HSE predicts that AgTiNS (space group Pmn21) has a computed Eg (direct) of 1.31 eV and a computed Eg (with SOC) of 1.31 eV.

r²SCAN predicts that La2HfO4 (space group Cmce) has a computed Eg (direct) of 1.48 eV.

HSE predicts that Sr4Sb2O9 (space group P21/c) has a computed Eg (direct) of 3.83 eV.

r2SCAN+rVV10 predicts that BiSb2Se5 (space group P21/m) has a computed Eg (direct) of 0.88 eV.

r2SCAN+U+rVV10 gives CoSbF6 (space group P-1) a computed Eg (direct) of 3.85 eV.

r2SCAN+U gives Fe2MoO6 (space group Cc) a computed Eg (direct) of 2.46 eV.

HSE gives Li2O (space group P-62m) a computed Eg (direct) of 7.12 eV.

GGA-PBEsol predicts that Mg3NiO4 (space group I4/mmm) has a computed Eg (direct) of 1.55 eV.

r2SCAN+rVV10 gives RuSe2 (space group P21/m) (NM calculation) a computed Eg (direct) of 0.40 eV.

HSE gives Ca3MoO5 (space group C2/m) a computed Eg (direct) of 1.74 eV and a ρ of 4.11 g/cm³.

HSE predicts that ZnMn3S4 (space group Pmn21) has a computed Eg (direct) of 3.50 eV.

HSE gives CdTeO2F2 (space group Cmcm) a computed Eg (direct) of 5.38 eV and a computed Eg (with SOC) of 4.96 eV.

HSE predicts that CuBeTiPN4 (space group I-4) has a computed Eg (direct) of 2.83 eV.

r²SCAN predicts that GeIr2O6 (space group P42/mnm) has a computed Eg (direct) of 0.18 eV.

r2SCANh gives Rb3Cu2O5 (space group Cmcm) a computed Eg (direct) of 2.26 eV, a ρ of 3.58 g/cm³ and a decomposition energy (negative if stable) of 136 meV atom⁻¹.

HSE predicts that Ag2BeSnSe4 (space group I-4) has a computed Eg (direct) of 1.43 eV.

r2SCAN+rVV10 gives IrO(OH) (space group Pnma) a computed Eg (direct) of 1.87 eV.

HSE gives KMn2S2 (space group I4/mmm) a computed Eg (direct) of 1.03 eV.

HSE predicts that GdBrCl (space group R3m) has a computed Eg (direct) of 1.66 eV.

HSE predicts that NiAs-type MnSe (space group P63/mmc) has a computed Eg (direct) of 2.65 eV. In the lab, MnSe (F-43m) shows a band gap of 3.4 eV (film).

r2SCAN+U predicts that Na2FePdF7 (space group Imma) has a computed Eg (direct) of 1.81 eV.

HSE predicts that Al2V2O7 (space group P-1) has a computed Eg (direct) of 2.48 eV.

HSE predicts that spinel Mg2SiO4 has a computed Eg (direct) of 7.00 eV. In the lab, Mg2SiO4 (forsterite, Pnma) shows a band gap of 7.8 eV.

HSE predicts that Ca2AgTaO6 (space group P21/m) has a computed Eg (direct) of 1.87 eV.

HSE predicts that MgMoTeO6 (space group P21212) has a computed Eg (direct) of 4.28 eV.

HSE predicts that TiGeO4 (space group P21/c) has a computed Eg (direct) of 3.22 eV.

HSE gives ordered GaAs0.6P0.4 (space group C2) a computed Eg (direct) of 1.84 eV, a ρ of 4.82 g/cm³ and a decomposition energy (negative if stable) of 5 meV atom⁻¹. In the lab, GaAs0.6P0.4 (alloy, F-43m) shows a band gap of 1.91 eV (300 K).

HSE gives Na2AuAs (space group Cmcm) a computed Eg (direct) of 0.82 eV.

HSE predicts that B22C7 (space group P1) has a computed Eg (direct) of 4.39 eV.

HSE gives Nd2NI3 (space group P-1) (remark: 4f levels left out) a computed Eg (direct) of 3.49 eV.

r2SCAN+rVV10 gives Hg4SiO4 (space group P42/mmc) a computed Eg (direct) of 1.12 eV.

HSE gives La2Co3O7 (space group P21) a computed Eg (direct) of 1.98 eV.